Computed values

We ran r²SCAN+rVV10 on Tb16B4Br23 (C2/m, monoclinic) and found that its V/N is 28.1 Å^3/atom. When it is measured, the volume is 28.26 Å³/atom (diffraction).